{"compound": "HfAu₂", "space_group": "I4/mmm", "method": "vdW-DF2", "volume [Å³/atom]": 20.5}
{"compound": "V₂CAs MAX phase", "method": "r2SCAN meta-GGA", "volume [Å³/atom]": 11.8}
{"compound": "hcp Sc", "space_group": "P63/mmc", "method": "revTPSS", "volume [Å³/atom]": 24.2, "experiment": "volume 24.97 Å³/atom (diffraction)"}
{"compound": "CeN", "space_group": "Fm-3m", "method": "revPBE", "volume [Å³/atom]": 16.4, "experiment": "volume 15.73 Å³/atom (diffraction)"}
{"compound": "C15 ZrMo2", "space_group": "Fd-3m", "method": "revPBE+D3", "volume [Å³/atom]": 17.6, "experiment": "volume 18.15 Å³/atom (diffraction)"}
{"compound": "PbCrO₄", "space_group": "P2₁/c", "method": "optB86b-vdW", "volume [Å³/atom]": 14.7, "experiment": "volume 14.67 Å³/atom (diffraction)"}
{"compound": "SrGa2S4", "space_group": "Fddd", "method": "BLYP", "volume [Å³/atom]": 25.8}
{"compound": "Nd3Ga3Ge2O10S3", "space_group": "P-62c", "method": "vdW-DF3-opt2", "volume [Å³/atom]": 15.3}